First-principles data

IrCo₂Si₆ (iridium cobalt silicide) (P3̄m1), at 5 GPa by DFT (PBE) → cell length a 3.834 angstrom, lattice parameter c 9.500 angstrom, crystal density 6.571 g cm⁻³, mean nearest-neighbour distance 2.301 angstrom, ⟨d⟩ from the Ir site to its 8 NNs 2.444 angstrom
MnAl₂O₄F (P3₂) by PBE+U → cell length a 7.329 angstrom, lattice parameter c 7.049 angstrom
Nb₂CoNiSi₂ (niobium cobalt nickel silicide) (R3̄m) by DFT (PBEsol) → cell length a 3.761 angstrom, lattice parameter c 22.06 angstrom, crystal density 6.628 g cm⁻³, mean nearest-neighbour distance 2.382 angstrom
α-GaPO₄, +2% biaxial strain in the (0001) plane by DFT (PBE) → cell length a 5.110 angstrom, lattice parameter c 11.14 angstrom, crystal density 3.257 g cm⁻³, mean nearest-neighbour distance 1.596 angstrom, shortest Ga nearest-neighbour distance 1.842 angstrom, longest Ga–X distance (X = first-shell neighbor) 1.847 angstrom; vs measured: unstrained GaPO4 (P3121): a = 4.9, c = 11.05 Å (single crystal), density 3570 kg/m³
Sc₄InN₅ (scandium indium nitride) (Immm) by DFT (r2SCAN) → cell length a 3.211 angstrom, unit-cell edge length b 4.533 angstrom, lattice parameter c 15.99 angstrom, crystal density 5.205 g cm⁻³, mean nearest-neighbour distance 2.236 angstrom
Ba2FeTaO6 (P4/mmm), no spin by DFT (PBE) → cell length a 4.050 angstrom, lattice parameter c 8.062 angstrom, crystal density 7.627 g cm⁻³, mean nearest-neighbour distance 2.151 angstrom
macedonite (PbTiO₃) by DFT (PBEsol) → cell length a 3.875 angstrom, crystal density 7.996 g cm⁻³, mean nearest-neighbour distance 1.999 angstrom, shortest Ti nearest-neighbour distance 1.775 angstrom, longest Ti–X distance (X = first-shell neighbor) 1.968 angstrom; vs measured: a = 3.899, c = 4.153 Å (tetragonal perovskite), density 7.82 g/cm³ (macedonite, tetragonal, natural mineral)
In₂ZrN₂S₂ (P6̄m2) by DFT (PBE) → cell length a 3.583 angstrom, lattice parameter c 11.43 angstrom, crystal density 5.397 g cm⁻³, mean nearest-neighbour distance 2.424 angstrom, shortest Zr nearest-neighbour distance 2.068 angstrom, longest Zr–X distance (X = first-shell neighbor) 2.068 angstrom
Li₂TaNbO₆ (lithium tantalum niobium oxide) (R3̄) by DFT (PBEsol) → cell length a 5.164 angstrom, lattice parameter c 13.72 angstrom, crystal density 6.034 g cm⁻³, mean nearest-neighbour distance 1.982 angstrom
Mn-W-Co-Ni compound MnWCoNi (Fmmm), +0.75% biaxial strain in the (001) plane by DFT (LDA) → cell length a 4.978 angstrom, unit-cell edge length b 7.394 angstrom, lattice parameter c 9.843 angstrom, crystal density 13.07 g cm⁻³, mean nearest-neighbour distance 2.400 angstrom, shortest W nearest-neighbour distance 2.428 angstrom
sphalerite (ZnS) by DFT (PBE) → cell length a 5.452 angstrom, crystal density 3.995 g cm⁻³, mean nearest-neighbour distance 2.361 angstrom, shortest Zn nearest-neighbour distance 2.361 angstrom, longest Zn–X distance (X = first-shell neighbor) 2.361 angstrom; vs measured: a = 5.409 Å (zincblende, pure end member of linear composition fit), density 4.088 g/cm³ (cubic, single crystal, 298 K)
Tl₂InGaSe₄ (thallium indium gallium selenide) (I4̄2m) by DFT (PBEsol) → cell length a 7.956 angstrom, lattice parameter c 6.607 angstrom, crystal density 7.219 g cm⁻³, mean nearest-neighbour distance 2.687 angstrom